DFT results

Experiment gives Bi (phase not stated) a band gap of 0.8 eV (monolayer, planar honeycomb bonded to SiC(0001), topologically nontrivial gap). We ran HSE06 hybrid DFT on bismuth-IV (Cmce, #64) (-3% uniaxial strain along [010]) and found that its calculated bandgap energy is 0.0 eV.
When a two-dimensional crystal of Nb2S3Te (-0.8% uniaxial strain along a shortest lattice vector) is calculated with mBEEF, the calculated bandgap energy is 0.0 eV.
In the lab, Ga2O3 (C2/m) shows a band gap of 4.9 eV (bulk). We ran AM05 on post-perovskite gallium oxide and found that its calculated bandgap energy is 1.4 eV.
When LuAgO2 (lutetium silver oxide) (P63/mmc, #194) (+3.38% shear strain between [0001] and [1-100]) is calculated with r2SCAN meta-GGA, the calculated bandgap energy is 2.5 eV.
When HfSnS2Se2 (P2/m, #10) is calculated with HSE06+D3(BJ) (remark: doubtful), the calculated bandgap energy is 0.4 eV.
We ran vdW-DF3-opt2 on Zr4TiC2Se (P-6m2) and found that its calculated bandgap energy is 0.0 eV.
When Sr4TaNbN2O6 (Amm2, #38) is calculated with DD-PBE0, the calculated bandgap energy is 2.0 eV.
We ran r2SCAN meta-GGA on W2GaC (tungsten gallium carbide) (P63/mmc, #194) (on the lattice of Cr2GaC) and found that its calculated bandgap energy is 0.0 eV.
We ran N12-SX on Li2PbGeS3Se (Cmm2) (Cm order with 44% unlike pairs) and found that its calculated bandgap energy is 2.7 eV.
When In2Al4N5P (P3m1, #156) is calculated with HSE06 hybrid DFT, the calculated bandgap energy is 0.0 eV.
When unstrained KNiF3 (cubic perovskite, Pm-3m) is measured, the band gap is 6.2 eV (approximate value). When cubic perovskite potassium nickel trifluoride (+1.5% biaxial strain in the (001) plane) is calculated with DFT (PBEsol), the calculated bandgap energy is 1.2 eV.
When MoMnF5 (molybdenum manganese fluoride) (C2/c, #15) is calculated with HSE06 hybrid DFT, the calculated bandgap energy is 3.5 eV.
When B2PSb (R3m, #160) is calculated with HSE06 hybrid DFT, the calculated bandgap energy is 0.9 eV.
We ran r2SCAN meta-GGA on a two-dimensional crystal of HfSn2S6 (hafnium tin sulfide) (+2.4% biaxial strain in its plane) and found that its calculated bandgap energy is 1.4 eV.
When Mg2Zn6SeSTe6 (Cm) is calculated with HSE06 hybrid DFT, the calculated bandgap energy is 2.2 eV.
Experiment gives unstrained RuAl (Pm-3m) a band gap of 0 eV (metallic, no gap). When B2 ruthenium aluminide (+1.6% biaxial strain in the (110) plane) is calculated with DFT-LDA, the calculated bandgap energy is 0.0 eV.